In7GaAs8 [I-4m2, No. 119] | PBEsol | lattice constant a: 8.557 Å | lattice constant c: 12.04 Å
TiNi5Cu2 [I4/mmm, No. 139] | r2SCAN | lattice constant a: 3.597 Å | lattice constant c: 13.79 Å
La3TiBi5 [P63/mcm], Ca substituting for La, 1 in 12 | r2SCAN | lattice constant a: 9.785 Å | lattice constant c: 6.524 Å | mean distance from the doped site to its 13 nearest neighbours: 3.613 Å | change in volume per atom: -0.212 %
Ta3Mo2Rh [P4/mmm, No. 123], chromium substitutional on molybdenum (Cr_{Mo}), 1 in 8 | r2SCAN | lattice constant a: 3.208 Å | lattice constant c: 9.509 Å | mean distance from the doped site to its 14 nearest neighbours: 2.931 Å | change in volume per atom: -1.004 %
MgLa2Zn4Si3 [P-4m2, No. 115], nickel substitutional on zinc (Ni_{Zn}) (site 3 of 3), 12.5% Ni | r2SCAN | lattice constant a: 4.235 Å | lattice constant c: 10.52 Å | mean distance from the doped site to its 5 nearest neighbours: 2.412 Å | change in volume per atom: -1.881 %
Na2HSI [P2_1/m, No. 11], phosphorus substitutional on sulfur (P_{S}), 1 in 8 | HSE06 | lattice constant a: 7.247 Å | lattice constant b: 4.563 Å | lattice constant c: 7.851 Å | mean distance from the doped site to its nearest neighbour: 1.429 Å | change in volume per atom: 0.908 %
Bi2InSb3Te9 [P3m1], Pb substituting for Bi (site 1 of 2), 1 in 6 | r2SCAN+D3(BJ) | lattice constant a: 4.308 Å | lattice constant c: 30.86 Å | mean distance from the doped site to its 6 nearest neighbours: 3.206 Å | change in volume per atom: -0.651 %
Hf2ZrNbN4 [Pmm2], Ta substituting for Nb, 1 in 4 | r2SCAN | lattice constant a: 3.191 Å | lattice constant b: 4.511 Å | lattice constant c: 6.398 Å | mean distance from the doped site to its 6 nearest neighbours: 2.252 Å | change in volume per atom: -0.190 %
ScCuSnS3 [Cmc2_1, No. 36], chlorine substitutional on sulfur (Cl_{S}) (next to 1 Cu, 2 Sc and 1 Sn), 5.56% Cl | r2SCAN | lattice constant a: 3.798 Å | lattice constant b: 13.04 Å | lattice constant c: 9.862 Å | mean distance from the doped site to its 4 nearest neighbours: 2.817 Å | change in volume per atom: -0.219 %
AuAg2Sn [P4/mmm, No. 123], magnesium substitutional on silver (Mg_{Ag}), 1 in 16 | r2SCAN | lattice constant a: 4.162 Å | lattice constant c: 4.372 Å | mean distance from the doped site to its 12 nearest neighbours: 2.984 Å | change in volume per atom: 0.193 %
NbSi3C4 [Pm, No. 6], germanium substitutional on carbon (Ge_{C}) (site 1 of 8), 1 in 16 | r2SCAN | lattice constant a: 5.592 Å | lattice constant b: 3.135 Å | lattice constant c: 10.64 Å | mean distance from the doped site to its 4 nearest neighbours: 2.391 Å | change in volume per atom: 3.104 %
velikite (Cu2HgSnS4), lithium substitutional on mercury (Li_{Hg}), 1 in 4 | r2SCAN | lattice constant a: 5.542 Å | lattice constant c: 10.94 Å | mean distance from the doped site to its 4 nearest neighbours: 2.428 Å | change in volume per atom: -1.645 %
Nb2RuPd5 [Pbam, No. 55] | r2SCAN | lattice constant a: 5.611 Å | lattice constant b: 11.19 Å | lattice constant c: 3.857 Å
Ba4SiCl4 [C2/m, No. 12] | HSE06 | lattice constant a: 15.74 Å | lattice constant b: 4.734 Å | lattice constant c: 11.58 Å | density: 3.261 g/cm³ | mean distance to the nearest neighbour: 3.185 Å | β of the conventional cell: 121.9 °
CsCdAs [P4/nmm, No. 129] | PBEsol | lattice constant a: 4.608 Å | lattice constant c: 8.658 Å | density: 5.785 g/cm³ | mean distance to the nearest neighbour: 3.052 Å | mean distance from Cd to its 4 nearest neighbours: 2.798 Å
Ca3Mg7In4 [P-1, No. 2] | r2SCAN | lattice constant a: 4.777 Å | lattice constant b: 8.952 Å | lattice constant c: 9.401 Å
ScInS3, yttrium substitutional on scandium (Y_{Sc}) in a sheet, 1 in 4 | r2SCAN | lattice constant a: 3.899 Å | lattice constant b: 6.542 Å | height between the outermost atoms: 7.530 Å | mean distance from the doped site to its 6 nearest neighbours: 2.727 Å | change in area per atom: 1.887 %
ZrW2O8 [Pmn2_1, No. 31] | HSE06 | lattice constant a: 5.917 Å | lattice constant b: 7.316 Å | lattice constant c: 9.202 Å
YRh4Ga6 [P-6m2, No. 187], gold substitutional on rhodium (Au_{Rh}) (10-fold site), 1 in 12 | r2SCAN | lattice constant a: 7.311 Å | lattice constant c: 3.861 Å | mean distance from the doped site to its 10 nearest neighbours: 2.805 Å | change in volume per atom: 0.959 %
2H-SnS2 [P-3m1, No. 164] | r2SCAN+D3(BJ) | lattice constant a: 3.658 Å | lattice constant c: 5.938 Å; vs experiment: a = 3.65, c = 5.9 Å (1T layered)
MoCrC2 [P63/mmc], V substituting for Cr, 1 in 8 | PBEsol | lattice constant a: 2.821 Å | lattice constant c: 10.80 Å | mean distance from the doped site to its 6 nearest neighbours: 2.092 Å | change in volume per atom: 0.568 %
MgO2 [Pa-3, No. 205], indium substitutional on magnesium (In_{Mg}), 25% In | r2SCAN | lattice constant a: 4.961 Å | mean distance from the doped site to its 6 nearest neighbours: 2.173 Å | change in volume per atom: 7.929 %
GaPSe3Te [P1, No. 1], aluminum substitutional on gallium (Al_{Ga}), 1 in 6 | r2SCAN | lattice constant a: 5.931 Å | lattice constant b: 6.109 Å | lattice constant c: 6.285 Å | mean distance from the doped site to its 4 nearest neighbours: 2.467 Å | change in volume per atom: 0.064 %
MgYCu [Pbcm, No. 57] | r2SCAN | lattice constant a: 5.437 Å | lattice constant b: 8.248 Å | lattice constant c: 5.682 Å